{"formula": "Hf3Bi2S3", "sg": "P-62m", "xc": "MACE-MPA-0 (machine-learned potential)", "energy of formation [eV per atom]": -0.83}
{"formula": "chalcostibite CuSbS2", "sg": "Pnma", "case": "+0.8% biaxial strain in the (001) plane", "xc": "DFT-PBE", "lattice constant a [Å]": 6.183, "lattice constant b [Å]": 3.864, "lattice constant c [Å]": 14.39, "density [g/cm³]": 4.819, "mean distance to the nearest neighbour [Å]": 2.358, "shortest distance from S to its first shell of neighbours [Å]": 2.304, "observed": "CuSbS2 (Pnma): a = 6.016, b = 3.797, c = 14.499 Å (diffraction, on the paper's own axes); unstrained CuSbS2 (orthorhombic, Pnma): density = 4.98 g/cm³"}